Q: What does hybrid DFT (HSE06) give for Cs3VTe3Se (space group Pnma)?
A: The calculated electronic band gap is 1.75 eV.

Q: What does DFT (r2SCAN) give for K2Ag (space group I4/mcm, #140) (no spin)?
A: The crystal density is 2.32 g/cm³, the cohesive energy is 1.43 eV atom⁻¹ and the density of states at the Fermi energy is 0.392 per eV per atom.

Q: What does DFT (r2SCAN) give for CdGa2SiN4 (space group R-3, #148)?
A: The cell volume per atom is 17.2 Å^3/atom.

Q: What does DFT (r2SCAN) give for BaTi2O5 (space group C2) (remark: without LO-TO splitting)?
A: The ω_max(Γ) is 885 cm-1.
In the lab, BaTi2O5 (C2) shows a highest zone-centre phonon of 881.5 cm⁻¹ (confocal Raman).

Q: What does DFT (r2SCAN) give for Sc8OsIr7 (space group Pm-3m)?
A: The net magnetization is 0.00 μ_B/atom.

Task: estimate the DFT (r2SCAN) result for Zr4Nb4Ni (space group Cmcm, #63).
Answer: compression modulus 127 GPa

Q: What does DFT (r2SCAN) give for Lu2Ir5InB2 (space group P4/mbm, #127)?
A: The formation energy from the elements is -0.80 eV atom⁻¹.

Q: What does r2SCAN+rVV10 give for ZnInAlS4 (space group Imma, #74)?
A: The cell volume per atom is 19.5 Å^3/atom.

Q: What does r2SCAN+U give for Zn5Be4Fe3Si6O24 (space group P1)?
A: The compression modulus is 143 GPa.

Q: What does DFT (r2SCAN) give for BaOsIrB2 (space group Cccm)?
A: The net magnetization is 0.00 μ_B/atom.

Q: What does HSE06 with independent particles, at long wavelengths give for SrTiO3 (space group R-3c, #167) (wavelength: 193)?
A: The zero-frequency refractive index n(0) from HSE06 bands in the IPA is 2.16 and the HSE06 independent-particle birefringence in the long-wavelength limit is 0.002.
When SrTiO3 (Pm-3m) is measured, the refractive index is 2.41 (visible light). When SrTiO3 (phase not stated) is measured, the size of the birefringence is 0.0024 (single crystal, fully 18O-substituted, approximate low-temperature maximum, under 1.40 kV/cm along [110], rotating analyzer).

Task: estimate the DFT (r2SCAN) result for ordered Mg0.5Hg0.5O (space group R-3m, #166).
Answer: shear modulus G 29 GPa and tensile modulus 81 GPa

Q: What does derived from strained cells' stresses (r2SCAN+rVV10) give for CsPbSb (space group P63mc) (temperature: 600, bands: hse06, carriers: holes, doping: 19)?
A: The compressional wave speed cL is 2.5 km/s.

Q: What does Boltzmann equation in r2SCAN+U give for Zn2VO4 (space group Imma, #74) (remark: without scattering by spins)?
A: The maximum-to-minimum directional phonon thermal conductivity ratio at 300 K from r²SCAN+U is 1.5, the smallest eigenvalue of the κ_lat tensor (r2SCAN+U, T = 300 K) is 5.78 W/mK and the average lattice thermal conductivity at 300 K from the Boltzmann transport equation with r2SCAN+U is 6.84 W/mK.

Q: What does r2SCAN+rVV10 give for Ca4CoHf5Ti5TaO28 (space group P1)?
A: The net magnetization is 0.00 μ_B/atom.

Q: What does DFT (r2SCAN) give for Y3ScO6 (space group Ia-3, #206)?
A: The κL along a at 300 K (BTE, r2SCAN) is 8.88 W/mK, the κ_lat,b (300 K, BTE, r2SCAN) is 8.88 W/mK, the c-axis phonon thermal conductivity κph at T = 300 K (Boltzmann transport equation, r²SCAN meta-GGA) is 8.88 W/mK, the phonon MFP at 50% of cumulative κL at 300 K from the Boltzmann transport equation with r2SCAN is 70.7 nm, the mean κ_lat at 300 K with no phonon–isotope scattering (r2SCAN phonon BTE) is 8.89 W/mK and the four-phonon contribution to the total scattering rate of heat-carrying phonons at 300 K (BTE, r2SCAN) is 2.1 %.

Q: What does AMSET without the carriers' screening of phonons (r2SCAN's bands fitted to HSE06's, with spin-orbit coupling) give for Cu2ZnGeTe4 (space group Pc, #7) (temperature: 600, bands: hse06, carriers: holes, doping: 19)?
A: The AMSET hole drift mobility at T = 600 K is 123 cm² V⁻¹ s⁻¹, the AMSET-calculated p-type mobility at 600 K along the axis with the second-highest mobility is 134 cm² V⁻¹ s⁻¹, the ratio of POP to total scattering rate for holes in the pristine crystal at T = 600 K is 87 %, the polar optical phonon scattering rate of holes in the pure crystal at 600 K is 23.1 per ps, the μh (p = 10¹⁹ cm⁻³, 600 K, AMSET) is 86 cm² V⁻¹ s⁻¹ and the electrical conductivity σ computed with AMSET for 10¹⁹ cm⁻³ hole doping at 600 K is 138 S/cm.

Q: What does DFT (PBEsol) give for Ta3V2SiC (space group Fd-3m)?
A: The net magnetization is 0.00 μ_B/atom.

Task: estimate the isotropic Eliashberg theory in r2SCAN result for LaBi2 (space group C2/m, #12).
Answer: Tc (iso. Eliashberg, r2SCAN) 0.4 K

Q: What does DFT (PBEsol) give for ScNb5C6 (space group C2/m)?
A: The formation energy from the elements is -0.68 eV atom⁻¹.

Task: estimate the HSE06+D3 result for NaO2 (space group C2/c, #15).
Answer: net magnetization 0.00 μ_B/atom

Q: What does hybrid DFT (HSE06) give for Zr4TaN7 (space group C2/m)?
A: The ε∞ is 10.44, the frequency of the softest optical mode at the Brillouin-zone center is -124 cm-1 and the highest Γ-point phonon frequency including LO–TO splitting is 787 cm-1.

Q: What does optB86b-vdW give for BiZn(OH)Te2·3H2O (space group Cm, #8)?
A: The formation energy from the elements is -0.84 eV atom⁻¹.

Task: estimate the DFT (r2SCAN) result for the (10-12) surface of TaC (space group P63/mmc).
Answer: WF 3.78 eV
As measured, TaC (Fm-3m) has a work function of 3.8 eV.